DFT results

* AlF3 (Fd-3m): HSE06 hybrid DFT calculated energy band gap 10.4 eV; vs experimental value: AlF3 (R-3c): band gap = 11.0 eV (approximate value)
* PrVO3 (Pnma): r2SCAN+U volume 12 Å^3/atom; vs experimental value: PrVO3 (Pm-3m): volume = 11.77 Å³/atom (diffraction)
* In5As3P2 (Cmc2_1): r2SCAN meta-GGA shear modulus μ 31 GPa, modulus of elasticity 79 GPa
* K3W5O15 (P4/mbm): r2SCAN meta-GGA bulk elastic modulus 213 GPa